Calculated properties

ordered Mg₀.₇₅Zn₀.₂₅O (Pm-3m) / DFT (PBEsol) / minimum optical phonon frequency ω_min at the Γ point (imaginary modes negative) 182.2 cm⁻¹ / average lattice thermal conductivity at 300 K 22.51 W/m-K / Tr(κ_L)/3 at 300 K with zero isotopic mass variance 23.43 W/m-K
Hg4Se3S (Amm2), -1.5% uniaxial strain along [010] / Stillinger-Weber (force field) / E_strain 1.029 meV per atom / uniaxial stress σ (positive in tension) -0.753 GPa
ordered GaTe₀.₅Se₀.₅ (P-6m2), uniaxially strained by +2.4% along [11-20], zero transverse strain / r2SCAN meta-GGA / calculated electronic band gap 0.4 eV [lab value: GaTe0.5Se0.5 (alloy, monoclinic, C2/m): band gap = 1.8 eV (nanostructure, photoluminescence)]
Br6 Cu2 Te1 (R-3), uniaxial strain ε = -1.2% along [1-100] / rev-vdW-DF2 / volume 28 Å³/atom
Ca1 Ge2 Pt2 (I4/mmm) / HSE06 hybrid DFT / volume 19 Å³/atom
PbCd2SSe2 (P3m1) / DFT (PBEsol) / E_f -0.5 eV per atom
Ge1 Ir2 Se8 Sn1 (P-1) / PET-OMat-S (machine-learned potential) (remark: doubtful: it includes the strain energy of another functional's geometry) / energy relative to the composition-weighted average of IrSnSe₄ and IrGeSe₄ in their C2/m forms 4.700 meV per atom
C2 Rh1 Y1 (Amm2), uniaxial strain ε = +1% along [010] / PET-MAD-S 1.6 (machine-learned potential) / volume 13 Å³/atom
Ge4 S4 Se1 Te1 (P1) / PET-MAD-S 1.6 (machine-learned potential) (remark: doubtful: it relaxed to a cell whose proportions differ from the given one's by over 8%) / Hill-averaged shear modulus G_H 5.86 GPa / isotropic Young's modulus in the Voigt–Reuss–Hill (VRH) scheme 14.53 GPa / Γ-point frequency of the computational cell's topmost phonon branch 416.1 cm⁻¹ / Hill-averaged Poisson ratio 0.241 / longitudinal sound velocity v_l (polycrystalline) 2.378 km/s / shear sound speed (polycrystalline) 1.390 km/s
Ag1 Cu1 Sc2 Se4 (I-42m), uniaxial strain ε = +1.5% along [001] / r2SCAN meta-GGA / volume 26 Å³/atom
InLa2 (Cmcm) / HSE06 hybrid DFT / calculated electronic band gap 0.0 eV
Ag3 Hf1 Ti2 (P4/mmm), fixed HfTi₂Zn₃ cell / HSE06 hybrid DFT / magnetic moment per atom 0.5 μB per atom
Ba1 Br6 Na2 Sn1 (R3) / HSE06 hybrid DFT / calculated electronic band gap 4.3 eV
TiGaB (P-6m2) / r2SCAN meta-GGA / calculated electronic band gap 0.0 eV
Al2 As1 Bi2 In1 (P3m1), fixed InAl₂AsSb₂ cell / HSE06 hybrid DFT (remark: without LO-TO splitting) / highest phonon wavenumber at q = 0 (without LO–TO splitting) 330 cm⁻¹
Ca2NiPd (Fm-3m) / WC / N(E) within ~0.2 eV of E_F 0.431 states/eV per atom / average band velocity magnitude at E_F 4.178 10⁵ m/s
ordered In₀.₅Al₀.₅Sb (Cmmm) / r2SCAN meta-GGA / volume 27 Å³/atom
Ti2Pt2NiCuAl2 (P-4m2), -2% uniaxial strain along [001] / DFT (PBEsol) (remark: without LO-TO splitting) / highest phonon wavenumber at q = 0 (without LO–TO splitting) 345 cm⁻¹
Cl6 In1 Na1 Rb2 (Fm-3m) / DFT-LDA / photon energy at which the absorption coefficient reaches 10 μm⁻¹ 4.614 eV / reflectance at 589 nm 9.274 % / RI at 589 nm 1.876 / extinction coefficient κ (λ = 589 nm) 0.000 / RI at 193 nm 2.655 / extinction coefficient κ (λ = 193 nm) 0.293
Sn6SeTe5 (C2/m) / r2SCAN meta-GGA / volume 31 Å³/atom
Ca2MgTe3 (Immm) / r2SCAN meta-GGA / average ε_∞ 6.385 / zero-frequency electronic refractive index (directional average) 2.527
Mg1 S1 Se1 Zn1 (Pmm2) / DFT (PBEsol) (remark: without LO-TO splitting) / highest phonon wavenumber at q = 0 (without LO–TO splitting) 343 cm⁻¹
Ge1 In1 Te2 (R-3m), (0001) biaxial strain, ε_∥ = +3%, ε_⊥ = 0 / DFT (PBEsol) / ⟨d_NN⟩ 3.047 angstrom / shortest Te–neighbor distance in the first coordination shell 3.017 angstrom / largest Te–ligand distance in the first coordination shell 3.135 angstrom
As1 Ga2 In1 S3 (Cm) / DFT-LDA / volume 23 Å³/atom
Al1 Co1 Ir1 Zr1 (F-43m) / DFT (PBEsol) / single-crystal elastic constant C12 162.2 GPa / single-crystal elastic constant C44 95.50 GPa / largest local magnetic moment (spin contribution) 0.944 Bohr magnetons / Hill-averaged Poisson ratio 0.330 / longitudinal sound velocity v_l (polycrystalline) 5.375 km/s / shear sound speed (polycrystalline) 2.710 km/s
ordered PbS₀.₆Se₀.₄ (Immm) / DFT (PBEsol) / Hill-averaged shear modulus G_H 31.65 GPa / isotropic Young's modulus in the Voigt–Reuss–Hill (VRH) scheme 80.18 GPa / Hill-averaged Poisson ratio 0.267 / longitudinal sound velocity v_l (polycrystalline) 3.526 km/s / shear sound speed (polycrystalline) 1.989 km/s
Hg1 O6 Ti2 Zn1 (R3), uniaxially strained by +2.4% along [0001], zero transverse strain / DFT (PBEsol) / minimum optical phonon frequency ω_min at the Γ point (imaginary modes negative) 81.03 cm⁻¹ / average ε_∞ 6.534 / zero-frequency electronic refractive index (directional average) 2.556 / birefringence Δn (n_e − n_o) -0.155
K2SnSe3 (P-1), -0.5% biaxial strain in the (001) plane / r2SCAN meta-GGA / E_strain 0.137 meV per atom / mean in-plane stress σ_∥ (positive = tensile) -0.116 GPa
Ir1 Nb2 Rh1 (P4/mmm) / RPA@r2SCAN / E_f -0.5 eV per atom
NaH2I (Pmmn) / r2SCAN meta-GGA / calculated minimum vertical band gap 4.738 eV
ordered Sn₀.₁₂₅Si₀.₈₇₅ (I-42m), (001) biaxial strain, ε_∥ = -3%, ε_⊥ = 0 / r2SCAN meta-GGA / calculated minimum vertical band gap 0.803 eV
HfZrPtSe6 (P3m1) / r2SCAN+rVV10 / unit-cell parameter a 3.745 angstrom / unit cell dimension c 17.87 angstrom / density 7.181 g cm⁻³ / ⟨d_NN⟩ 2.623 angstrom